Compound; Symmetry; System; Functional; Result; expt.
tetragonal perovskite SRO; No. 140; -1% biaxial strain parallel to (110); TASK; calculated band gap 0.00 eV; unstrained SrRuO3 (Pnma): band gap = 0 eV (a metal, no gap)
Sn2Zn2Se3Te; C2; -; DFT (PBEsol); bulk modulus 33 GPa; -